First-principles data

compound  space group  case  method  remark  result  experiment
AlNa$_2$BSe$_4$  I$\bar{4}$  -  DFT (r2SCAN)  -  ΔE$_f$ -0.91 eV per atom  -
ordered SiS$_{1.5}$Se$_{0.5}$  P$\bar{1}$  P$\bar{1}$ configuration, 0% heteroatomic pairs  r2SCAN+D3(BJ)  -  ΔE$_f$ -0.74 eV per atom  -
AlMoV$_2$  P4$_2$/mmc  -  DFT (PBEsol)  -  ΔE$_f$ -0.17 eV per atom  -
ZrNaPO$_5$  C2/c  (001)-plane biaxial strain: +3.6%  DFT (PBEsol)  -  computed direct gap E$_g$,dir 4.043 eV  -
MoPt2Se5Te  Cm  +1.5% uniaxial strain along [010]  hybrid DFT (HSE06)  -  computed direct gap E$_g$,dir 0.472 eV  -
Cu5Zn4In  P4/mmm  +1.6% uniaxial strain along [110]  rev-vdW-DF2  -  density of states within about 0.2 eV of the Fermi energy 0.233 states/eV per atom  -
In$_3$CuAuCo  P$\bar{3}$m1  -  DFT (r2SCAN)  -  ΔE$_f$ 0.01 eV per atom  -
PuKCO$_5$  P6$_3$/mmc  -  DFT (PBEsol)  -  atomic volume 14.0 Å³ per atom  volume 13.78 Å³/atom (diffraction)
Sn$_3$Fe$_2$Mn  Cmmm  -  DFT (PBEsol)  -  computed band-gap energy 0.00 eV  -
ordered Ge$_2$Se$_{2.5}$S$_{0.5}$  C2/m  -  MACE-MPA-0 (machine-learned potential)  doubtful: it relaxed to a cell whose proportions differ from the given one's by over 8%  Voigt–Reuss–Hill shear modulus 15.97 GPa; Hill Young's modulus E$_H$ 40.35 GPa; polycrystalline Poisson's ratio ν (Hill average) 0.263; polycrystalline P-wave velocity 3.151 km/s; v$_t$ (polycrystal) 1.786 km/s; θ$_D$ from the mean sound velocity 205.6 K  -
AlFe$_2$Hf  Fm$\bar{3}$m  under uniaxial strain of +1% in the [110] direction  DFT (r2SCAN)  -  computed band-gap energy 0.00 eV  -
NiZr$_3$O  Cmcm  (001)-plane biaxial strain: -1%  DFT (PBEsol)  -  density of states within about 0.2 eV of the Fermi energy 0.650 states/eV per atom; strain-induced change in total energy 3.291 meV/atom; mean in-plane stress (negative in compression) -3.301 GPa  -
Sn$_2$AuCuLa  I$\bar{4}$m2  at the lattice parameters of LaCuAuGe$_2$  PBEsol+D3(BJ)  -  computed band-gap energy 0.00 eV  -
CsAu2PO4  I-42m  -  DFT (PBEsol)  -  reflectance (589 nm) 18.77 %; index of refraction n for 589 nm light 2.474; optical extinction coefficient at a wavelength of 589 nm 0.335; index of refraction n for 193 nm light 2.108; optical extinction coefficient at a wavelength of 193 nm 0.920  -
VSnIrS6  Cm  -  r2SCAN+D3(BJ)  -  ΔE$_f$ -0.72 eV per atom  -
CaSeO$_3$  P2$_1$/c  (010)-plane biaxial strain: +1.5%  HSE06+BSE  -  electron–hole binding energy of the lowest direct excitonic state 1.243 eV; lowest bright exciton energy 4.688 eV; refractive index at λ = 589 nm from the Bethe–Salpeter equation 1.955  -
GaPt$_6$Sc  P4/mmm  -  SevenNet-l3i5 (machine-learned potential)  -  single-crystal elastic constant C44 68.21 GPa; polycrystalline Poisson's ratio ν (Hill average) 0.356; polycrystalline P-wave velocity 4.100 km/s; v$_t$ (polycrystal) 1.936 km/s; θ$_D$ from the mean sound velocity 258.8 K  -
Cd$_3$Sn$_3$Se$_5$Te  P4mm  -  hybrid DFT (HSE06)  doubtful: it includes the strain energy of another functional's geometry  ΔE$_f$ -0.45 eV per atom  -
ZnCu$_2$SiS$_2$Se$_2$  P1  -  PET-OMat-S (machine-learned potential)  without LO-TO splitting  top zone-centre optical mode 451 1/cm  -
Mo4AuGeC2  P-6m2  -1.6% uniaxial strain along [11-20]  HISS  -  atomic volume 13.2 Å³ per atom  -
AgCo  R$\bar{3}$m  (0001)-plane biaxial strain: +1.6%  DFT-LDA  -  magnetic moment per atom 0.82 μB per atom  -
PbPtZr  F$\bar{4}$3m  -  hybrid DFT (HSE06)  -  Voigt–Reuss–Hill shear modulus 63.71 GPa; Hill Young's modulus E$_H$ 165.3 GPa; single-crystal elastic constant C11 210.0 GPa; single-crystal elastic constant C12 99.07 GPa; single-crystal elastic constant C44 69.89 GPa; polycrystalline Poisson's ratio ν (Hill average) 0.297  -
Ge$_2$Ga$_2$Te$_5$  P$\bar{3}$m1  (0001)-plane biaxial strain: +0.5%  rev-vdW-DF2  -  atomic volume 27.3 Å³ per atom  -
Mo$_2$TiWSe$_8$  Imm2  -  PET-MAD-S 1.6 (machine-learned potential)  doubtful: it includes the strain energy of another functional's geometry  ΔE$_f$ -0.80 eV per atom  -
MoHgF$_6$  P6$_3$/mmc  -  rev-vdW-DF2  -  strong-absorption onset (α = 10 μm⁻¹) 0.735 eV; reflectance (589 nm) 4.219 %; index of refraction n for 589 nm light 1.517; optical extinction coefficient at a wavelength of 589 nm 0.000; index of refraction n for 193 nm light 1.308; optical extinction coefficient at a wavelength of 193 nm 0.865  -
RaP$_2$O$_6$  P$\bar{3}$1m  -  PET-MAD-S 1.6 (machine-learned potential)  -  single-crystal elastic constant C44 40.91 GPa; polycrystalline Poisson's ratio ν (Hill average) 0.278; polycrystalline P-wave velocity 6.166 km/s; v$_t$ (polycrystal) 3.421 km/s; θ$_D$ from the mean sound velocity 492.2 K  -
NiFr$_2$F$_5$  P4/mmm  at the lattice parameters of Fr$_2$PdF$_5$  OFR2  -  highest spin magnetic moment among all atomic sites 0.857 μ_B  -
YSiO  R-3m  -  GW (G0W0 from r2SCAN)  -  computed band-gap energy 1.23 eV  -
Al$_2$CoPt$_2$  I4/mmm  -  PBEsol+SOC  -  density of states within about 0.2 eV of the Fermi energy 0.921 states/eV per atom; highest spin magnetic moment among all atomic sites 1.604 μ_B; maximum absolute m$_{orb}$ over all atomic sites 0.039 μ_B  -
ZrTa2Fe3  P4/mmm  -  DFT (PBEsol)  -  minimum optical phonon frequency ω$_{min}$ at the Γ point (imaginary modes negative) 69.21 1/cm  -
WTiHf$_4$  Amm2  -  PET-OMat-S (machine-learned potential)  -  atomic volume 20.4 Å³ per atom  -
AgBa$_2$SbO$_6$  I4/m  under uniaxial strain of -2.4% in the [001] direction  SevenNet-0+D3(BJ) (machine-learned potential)  -  atomic volume 14.7 Å³ per atom  -